TbMnSi (Pnma): calculated and measured properties

### Volume
| source | value | notes |
|---|---|---|
| PBE | 18.6 Å³/atom | calculated |
| r2SCAN | 19.23 Å³/atom | calculated |
| lab | 18.98 Å³/atom | diffraction |